DFT results

With r2SCAN, we obtain for tetragonal Ge1 Mn1 Ni6 (P4/mmm) a calculated E_gap of 0.00 eV. With r2SCAN, we obtain for monoclinic Ba1 Ge1 S3 (P21/c) a volume of 27.7 Å3/atom. Calculations on orthorhombic NiSeO4 (nickel(II) selenate) (Cmcm) with r2SCAN+U yield a MFP above which phonons contribute half of κL at room temperature from the Boltzmann transport equation with r²SCAN+U of 38.3 nm, a Γ_4ph/Γ_total of heat-carrying phonons at room temperature (r2SCAN+U, BTE) of 4.1 % and a κL/κL,bulk for 50 nm grains at room temperature (r2SCAN+U) of 53.9 %. With HSE06, we obtain for SrMg2P2 (P-3m1) a calculated minimum direct band gap of 2.98 eV and a calculated band gap with SOC of 2.09 eV. With r2SCAN+rVV10, we obtain for ZrMo2O8 (C2/m) a magnetic moment of 0.00 Bohr magnetons per atom. With r2SCAN, we obtain for tetragonal Be2 Cu1 Ga1 Se4 (I-4) a volume of 19.3 Å3/atom. With r2SCAN, we obtain for the (111) surface of MnN (F-43m) a specific surface energy of 1.23 J/m². Calculations on Hg3BeSe4 (P-43m) with r2SCAN yield a bulk modulus B of 56 GPa. Calculations on Ra2Cu3O5 (Cmmm) with r2SCAN+U yield an E_form of -1.56 eV atom⁻¹. With r2SCAN, we obtain for V2C (P-3m1) a volume of 10.8 Å3/atom. In the lab, V2C (Pbcn) shows a volume of 10.99 Å³/atom (diffraction). Calculations on rhombohedral SiTe (silicon monotelluride) (R3m) with r2SCAN+D4 yield an E_form of 0.24 eV atom⁻¹. Calculations on orthorhombic As1 Mg2 N3 (Cmc21) with r2SCAN yield a CBM effective mass of 0.30 m₀. With the Bethe-Salpeter equation for an X-ray absorption spectrum (on r2SCAN's bands), we obtain for tetragonal ordered Ba0.5Ca0.5ZrO3 (I4mm) (remark: at one of O's 2 sites) a BSE absorption cross-section at the first O K-edge peak of 2.26 Mb. With r2SCAN, we obtain for monoclinic Cs1 Hf1 Na1 Te3 (C2/c) a lattice thermal conductivity along the a axis at room temperature from the Boltzmann transport equation with r2SCAN of 0.39 W m-1 K-1, a κ_lat,b (300 K, BTE, r2SCAN) of 0.28 W m-1 K-1, a lattice thermal conductivity κL in the c direction at room temperature from the phonon BTE with the r2SCAN functional of 0.64 W m-1 K-1, a κ-weighted median phonon MFP (r2SCAN, BTE, 300 K) of 3.9 nm, a direction-averaged phonon thermal conductivity of the isotopically pure crystal at room temperature from the Boltzmann transport equation with r2SCAN of 0.42 W m-1 K-1 and a fractional four-phonon contribution to the inverse lifetime of heat-carrying phonons at room temperature from Boltzmann transport theory at the r2SCAN level of 22.0 %. Calculations on monoclinic Cr1 Ga1 O3 (C2/c) with r2SCAN yield a shear modulus of 80 GPa and a modulus of elasticity in tension of 211 GPa. With r2SCAN+rVV10, we obtain for the (11-20) surface of In2TeS (P3m1) (remark: perhaps lowered by a distortion) a specific surface energy of 0.23 J/m².